First-principles data

| crystal | symmetry | system | method | volume [Å³ per atom] | lab value |
|---|---|---|---|---|---|
| MgSnN₂ | P3m1 | - | RPBE | 15.2 | - |
| Co₅Cu | P6̄2m | +3.6% strain applied along the [11̄00] axis | PBEsol | 10.6 | - |
| La₃AgGeS₇ | P6₃ | - | PBE | 23.5 | - |
| Ge₂SiC | P3m1 | external pressure of 8 GPa | PBE | 16.7 | - |
| AlN | - | +1% strain applied along the [0001] axis | SevenNet-l3i5+D3(BJ) (machine-learned potential) | 10.5 | unstrained AlN (P63mc): volume = 10.43 Å³/atom (diffraction) |
| InGaO₃ | R3c | biaxially strained by -1.6% in the (112̄0) plane | LDA | 10.7 | unstrained InGaO3 (P63/mmc): volume = 11.42 Å³/atom (diffraction) |
| GaBN₂ | P6̄m2 | - | r2SCAN+rVV10 | 11.5 | - |
| PtFe | P4/mmm | - | PET-OMat-S (machine-learned potential) | 13.8 | - |
| CdHgZn₂Te₄ | Cm | +2% strain applied along the [010] axis | PET-MAD-S 1.6 (machine-learned potential) | 32.0 | - |
| InGa₄AlN₆ | Cm | biaxially strained by -2% in the (010) plane | PET-OMat-S (machine-learned potential) | 11.9 | - |
| ZrTiO₄ | Pc | - | PBE | 11.2 | - |
| Cd₄SSe₂Te | Pm | biaxially strained by +2% in the (001) plane | PET-MAD-S 1.6 (machine-learned potential) | 30.0 | - |
| FeSb₂ | I4/mcm | +0.5% strain applied along the [001] axis | PBEsol | 18.7 | unstrained FeSb2 (Pnnm): volume = 20.32 Å³/atom (diffraction) |
| Fe₃CoNi₈ | P2/m | +2.25% strain applied along the [001] axis | PBE | 11.2 | - |
| α-Co | P6₃/mmc | +2% strain applied along the [0001] axis | MACE-MPA-0 (machine-learned potential) | 11.0 | unstrained Co (P63/mmc): volume = 11.08 Å³/atom (diffraction) |
| BaSrLaRuO₆ | R3 | biaxially strained by -4.5% in the (0001) plane | SevenNet-l3i5+D3(BJ) (machine-learned potential) | 15.3 | - |